orthorhombic Ti2TaMo3 in Cmmm, +1% (001) biaxial strain
functional: PET-OMAD-S (machine-learned potential)
strain energy per atom: 1.823 meV/atom
mean in-plane normal stress in the tension-positive convention: 1.889 GPa

Al2Au in I4/mcm
functional: r2SCAN meta-GGA
DOS near E_F (about ±0.4 eV): 0.324 states/eV per atom

CuYS2 in Pnma
functional: PBE+D3(BJ)
volume per atom: 19.6 Å³/atom
experiment: volume 21.06 Å³/atom (diffraction)

NiCuAl2 in Cmmm
functional: EAM (force field)
polycrystalline shear modulus in the Voigt-Reuss-Hill approximation: 14.64 GPa
Hill-averaged Young's modulus: 41.49 GPa
ν_VRH: 0.417
polycrystalline longitudinal elastic wave velocity v_l: 4.813 km s⁻¹
polycrystalline transverse sound velocity: 1.817 km s⁻¹
Θ_D (elastic): 241.1 K

CdZnSSe in P3m1
functional: r2SCAN meta-GGA
volume per atom: 23.9 Å³/atom

monoclinic CoNi2Cu in P2/m
functional: MACE-MPA-0 (machine-learned potential)
ΔE_f: 0.08 eV atom⁻¹

tetragonal ordered Mg0.2Zn0.8O in I-4m2, uniaxial strain ∥ [001]: -2.25%
functional: SevenNet-0 (machine-learned potential)
volume per atom: 12.4 Å³/atom

Hf2TiNbN4 in Pmmm
functional: DFT (PBEsol)
ΔE_f: -1.76 eV atom⁻¹

tetragonal ordered K0.4Na0.6Br in I4/mmm, using the K2Na3Cl5 cell parameters
functional: r2SCAN meta-GGA
wavenumber of the lowest-lying optical phonon at the Brillouin zone centre (negative if imaginary): 29.03 cm⁻¹
average ε_∞: 2.779
n_avg (long-wavelength limit, mean over directions): 1.667
refractive index difference n_e − n_o: -0.007

AgAl3 in C2/m, +0.8% biaxial strain in the (001) plane
functional: DFT (PBEsol)
remark: doubtful: the k-mesh, or the interpolation on it, may be too coarse
DOS near E_F (about ±0.2 eV): 0.319 states/eV per atom

InSnO3Br in Pmmm, +0.8% biaxial strain in the (001) plane
functional: DFT (PBEsol)
computed E_gap: 0.00 eV

CuAu-ordered In0.5Ga0.5P in P-4m2
functional: DFT (PBEsol)
theoretical density: 4.522 g/cm^3
average nearest-neighbor distance ⟨d_NN⟩: 2.417 Å
unit cell dimension a: 3.989 Å
c-axis lattice parameter: 5.688 Å
mean P-site bond distance (CN = 4): 2.452 Å

BaLaCo2O6 in P4/mmm, +2% biaxial strain in the (001) plane, other dimensions held
functional: DFT (PBEsol)
average nearest-neighbor distance ⟨d_NN⟩: 2.083 Å
shortest Ba–neighbor distance in the first coordination shell: 2.777 Å
longest Ba–neighbour distance in the first coordination sphere: 2.834 Å

Au in Fm-3m
functional: DFT-LDA
DOS near E_F (about ±0.2 eV): 0.272 states/eV per atom
Fermi-surface average of v_F: 13.85 10⁵ m/s
polycrystalline shear modulus in the Voigt-Reuss-Hill approximation: 41.81 GPa
Hill-averaged Young's modulus: 117.7 GPa
C11: 241.3 GPa
C12: 199.0 GPa
experiment: shear modulus 27 GPa (polycrystal, pure, annealed), Young's modulus 79 GPa (fcc), C11 186 GPa (single crystal, 298 K, adiabatic), C12 163 GPa (fcc, 298 K)

rhombohedral InGa2AlSb4 in R3m, uniaxial strain ∥ [11-20]: -1%
functional: DFT-LDA
volume per atom: 29.3 Å³/atom

tetragonal CoPtNi in I4mm
functional: PET-OMat-S (machine-learned potential)
C44: 124.4 GPa
ν_VRH: 0.283
polycrystalline longitudinal elastic wave velocity v_l: 4.830 km s⁻¹
polycrystalline transverse sound velocity: 2.658 km s⁻¹
Θ_D (elastic): 379.1 K

FeNb2VO8 in Imm2
functional: r2SCAN meta-GGA
net spin moment: 0.25 μB/atom

SnMoSSe3 in P3m1
functional: PBE+D3(BJ)
DOS near E_F (about ±0.2 eV): 0.350 states/eV per atom

tetragonal TlInBi2 in P4/mmm
functional: DFT (PBE)
DOS near E_F (about ±0.2 eV): 0.513 states/eV per atom
Fermi-surface average of v_F: 8.912 10⁵ m/s

VS2 (vanadium disulfide), sheet, +1.6% in-plane biaxial strain
functional: r2SCAN meta-GGA
remark: doubtful: a missing or small moment may come from starting with too little spin, or none
work function φ: 5.66 eV

rhombohedral In2GaAlO6 in R3, uniaxial strain ∥ [1-100]: -2.4%
functional: DFT (PBE)
strain energy per atom: 5.096 meV/atom
uniaxial normal stress (compression negative): -6.049 GPa

NiAl4 in C2/m
functional: MS2
DOS near E_F (about ±0.2 eV): 0.347 states/eV per atom

trigonal MgZn5O6 in P-3m1, uniaxial strain ∥ [11-20]: -2%
functional: DFT (PBE)
computed direct band gap: 1.063 eV

SrB12Si in P4/mmm
functional: SevenNet-l3i5 (machine-learned potential)
ΔE_f: 0.00 eV atom⁻¹

hexagonal CoZn in P-6m2
functional: DFT (PBEsol)
unit cell dimension a: 2.559 Å
c-axis lattice parameter: 4.110 Å
theoretical density: 8.857 g/cm^3
average nearest-neighbor distance ⟨d_NN⟩: 2.531 Å

monoclinic InAl2As2Sb in Cm, using the GaAl2As2Sb cell parameters
functional: LAK
computed direct band gap: 1.825 eV

rhombohedral NaInPI in R3m
functional: r2SCAN meta-GGA
effective mass of electrons: 0.38 m_e

Cu2FeTiSe4 in I-42m
functional: r²SCAN+rVV10
highest spin moment of any atom: 3.294 μ_B

Pb3ZnSe4 in R-3m
functional: MACE-MPA-0 (machine-learned potential)
C11: 44.12 GPa
C12: 61.60 GPa
C13: 40.88 GPa
C33: 78.43 GPa
C44: 18.57 GPa

tetragonal Sr2ZrRuO6 in P4/mbm, uniaxial strain ∥ [110]: +2%
functional: DFT-LDA
average strain perpendicular to the loading direction: -0.529 %

tetragonal LaOF in P4/nmm
functional: DFT (PBEsol)
static dielectric constant ε_0: 14.6

GaHfN2F in P-6m2
functional: r²SCAN+rVV10
ΔE_f: -1.43 eV atom⁻¹